NdBO3 (P-1): calculated and measured properties

Volume
- calculated, DFT (r2SCAN): 12.22 Å³/atom
- calculated, PBE0: 12.42 Å³/atom
- calculated, r²SCAN+rVV10: 11.89 Å³/atom
- measured: 12.10 Å³/atom (293 K, diffraction)